SOGGA11 predicts that 9R-BaRuO3 (R-3m) has a volume of 14 Å³ per atom. In the lab, it shows a volume of 13.78 Å³/atom (diffraction).

PBEsol gives Ag2CdSnS3Se (Cm) a shear modulus (Hill average) of 15.02 GPa, a Young's modulus (Hill average) of 41.54 GPa, a Poisson's ratio (Hill average) of 0.383, a longitudinal speed of sound in a polycrystal of 3.879 km/s, a transverse speed of sound in a polycrystal of 1.690 km/s and an elastic Debye temperature of 195.5 K.

r2SCAN gives tetragonal NaGaO₂ (sodium metagallate) (I-42d) a lattice constant a of 5.174 Å, a lattice constant c of 7.668 Å, a density of 4.036 g/cm³, a mean distance to the nearest neighbour of 1.968 Å, a shortest distance from Ga to its first shell of neighbours of 1.849 Å and a longest distance from Ga to its first shell of neighbours of 1.849 Å. In experiments on NaGaO2 (β-NaFeO2 type, Pna21), the density is 3.91 g/cm³.

PET-OMat-S (machine-learned potential) gives tetragonal MoTa₂ (P4/nmm) an elastic constant C44 of 54.37 GPa, a Poisson's ratio (Hill average) of 0.374, a longitudinal speed of sound in a polycrystal of 4.402 km/s, a transverse speed of sound in a polycrystal of 1.974 km/s and an elastic Debye temperature of 256.1 K.

GW (G₀W₀@r2SCAN) predicts that Na2TlPO4 (I-42m) has a computed band gap of 5.5 eV.

LDA predicts that monoclinic BiYS₂Se (P2/m) (remark: doubtful: it includes the strain energy of another functional's geometry) has a formation energy of -1.2 eV per atom.

PBEsol predicts that hexagonal Mo₆GeSi₂ (P-62m) has a density of 8.910 g/cm³, a mean distance to the nearest neighbour of 2.551 Å, a lattice constant a of 6.964 Å, a lattice constant c of 3.126 Å and a mean distance from the Mo site to its first shell of neighbours of 2.702 Å.

r2SCAN+rVV10 gives tetragonal InCr₄ (I4/m) (remark: doubtful: it includes the strain energy of another functional's geometry) a formation energy of 0.5 eV per atom.

PET-OMat-S+D3(BJ) (machine-learned potential) predicts that MgZnSe2 (Pna21) has an elastic Debye temperature of 249.7 K.

LDA gives orthorhombic Sn₄Se₃Te (Cmmm) (in the Pb₄Se₃Te lattice) a computed band gap of 0.0 eV.

PBEsol gives tetragonal Zn₂AgRu (P4/mmm) a resistivity times mean free path, ρλ (mean over directions) of 13.33 10⁻¹⁶ Ω m², a resistivity times mean free path, ρλ (in the basal plane) of 11.32 10⁻¹⁶ Ω m², a resistivity times mean free path, ρλ (along c) of 20.72 10⁻¹⁶ Ω m², a Poisson's ratio (Hill average) of 0.317, a longitudinal speed of sound in a polycrystal of 5.059 km/s and a transverse speed of sound in a polycrystal of 2.618 km/s.

MACE-MPA-0 (machine-learned potential) predicts that cubic CuScMg₂ (F-43m) (remark: without LO-TO splitting) has a highest zone-center phonon of 276 cm⁻¹.

HSE06 gives tetragonal Sn₂Ru₂LaCa (P4mm) an elastic constant C33 of 100.9 GPa, an elastic constant C44 of 20.98 GPa, a Poisson's ratio (Hill average) of 0.273, a longitudinal speed of sound in a polycrystal of 4.150 km/s, a transverse speed of sound in a polycrystal of 2.319 km/s and an elastic Debye temperature of 265.2 K.

HSE06 predicts that BaNa2Y (P4/mmm) (remark: doubtful: it relaxed to a cell whose proportions differ from the given one's by over 8%) has a formation energy of 0.3 eV per atom.

rev-vdW-DF2+SOC predicts that cubic CoV (Pm-3m) has a computed band gap of 0.0 eV.

HSE06 gives cubic Sn₂Mo₆O (Fm-3m) a computed band gap of 0.0 eV.

PBEsol gives Ca2FeO2F2 (I4/mmm) (remark: doubtful) a lowest optical phonon at the zone centre (negative if imaginary) of 148.1 cm⁻¹.

PET-MAD-S 1.6 (machine-learned potential) predicts that trigonal ZrAgSe₂ (P-3m1) has a volume of 22 Å³ per atom.

TM gives rhombohedral GaZnCuBa (R3m) a computed band gap of 0.0 eV.

PBEsol predicts that L10 RhMn (P4/mmm) has a magnetic moment of 2.0 μB per atom.

r2SCAN gives BaSr3Co2Pd2N2 (Fmmm) a volume of 21 Å³ per atom.

r2SCAN gives Hg2SeTe (P3m1) a density of 7.757 g/cm³, a mean distance to the nearest neighbour of 2.737 Å, a lattice constant a of 4.511 Å, a lattice constant c of 14.77 Å and a mean distance from the Hg site to its 4 nearest neighbours of 2.766 Å.

r2SCAN predicts that Rh2Ni3 (Immm) (-0.5% biaxial strain in the (100) plane) has a lattice constant a of 2.616 Å, a lattice constant b of 3.587 Å, a lattice constant c of 12.80 Å, a density of 10.55 g/cm³, a mean distance to the nearest neighbour of 2.525 Å and a shortest distance from Ni to its first shell of neighbours of 2.514 Å.

r2SCAN gives tetragonal Na₂KCsTe₂ (P4mm) (+2.4% biaxial strain in (110), no Poisson relaxation) a lowest optical phonon at the zone centre (negative if imaginary) of 46.12 cm⁻¹.

PBEsol predicts that rhombohedral ZrSc₂CaO₆ (R3) ([11-20], [0001] shear strain component = +2.4%) has a computed band gap of 4.3 eV.

PET-OMAD-S (machine-learned potential) gives monoclinic La₄N₂Te₃ (C2/c) (in the La₄N₂Se₃ lattice) (remark: without LO-TO splitting) a highest zone-center phonon of 479 cm⁻¹.

HSE06 predicts that cubic CoRuTa₆ (Pm-3) has a computed band gap of 0.0 eV.

rVV10 gives triclinic SiGeTe₂I₂ (P-1) (remark: doubtful: it relaxed to a cell whose proportions differ from the given one's by over 8%) a volume of 36 Å³ per atom.

PBEsol predicts that cubic FeRuZrSc (F-43m) ((001) plane strained biaxially by -1.5%) has a volume of 15 Å³ per atom.

rigid-ion Morse (force field) predicts that orthorhombic Ba₄SiGeO₈ (Pmn2₁) (at 4 GPa) (remark: without LO-TO splitting) has a highest zone-center phonon of 933 cm⁻¹.

PBEsol predicts that Li2CdSiSe2Te2 (Fmm2) has a volume of 26 Å³ per atom.

HSE06 predicts that trigonal BeSrSbH (P3m1) (ε = +3% along [0001], all other strain components zero) has a computed smallest direct gap of 2.774 eV, an energy relative to the unstrained cell of 4.161 meV/atom and a uniaxial stress, positive in tension of 2.317 GPa.